Measurements on B2S3 (P21/c) find a volume of 20.04 Å³/atom (diffraction). B2S3 (Cm) was studied in vdW-DF3-opt2, where its mean atomic volume equals 17.5 Å³/atom.
Sr3Zr2O6 (No. 36) was studied in r2SCAN, where its mean atomic volume equals 16.2 Å³/atom.
LaBeB5 (P4mm) was studied in r²SCAN+rVV10, where its mean atomic volume equals 11.0 Å³/atom.
Li2CaMgAl2N4 (No. 1) was studied in r2SCAN, where its mean atomic volume equals 10.9 Å³/atom.
Sr3B2N4 (No. 221) was studied in r2SCAN, where its mean atomic volume equals 16.5 Å³/atom.
Within r2SCAN, NaNiBi (Pnma) is found to have a mean atomic volume of 21.1 Å³/atom.
Lu3Cu3AlSi2 (Cmc21) was studied in r2SCAN, where its mean atomic volume equals 17.6 Å³/atom.
Ta3Au2C2 (No. 164) was studied in r2SCAN, where its mean atomic volume equals 14.2 Å³/atom.
Within r²SCAN+rVV10, K2Cd3Te4 (No. 15) is found to have a mean atomic volume of 35.1 Å³/atom.
Na7CuCl8 (No. 225) was studied in r²SCAN+rVV10, where its mean atomic volume equals 20.7 Å³/atom.
BiSbO4(OH)2 (No. 1) was studied in r²SCAN+D4, where its mean atomic volume equals 11.8 Å³/atom.
Within r2SCAN, SrLaAlGeO6 (No. 216) is found to have a mean atomic volume of 10.9 Å³/atom.
MnB3 (No. 166) was studied in r2SCAN, where its mean atomic volume equals 7.9 Å³/atom.
Within r²SCAN+rVV10, K4MgCl6 (R-3c) is found to have a mean atomic volume of 27.1 Å³/atom.
FeTaO4 (No. 109) was studied in HSE06, where its mean atomic volume equals 11.1 Å³/atom.
Bi2HgZr4N3 (No. 164) was studied in r2SCAN, where its mean atomic volume equals 18.7 Å³/atom.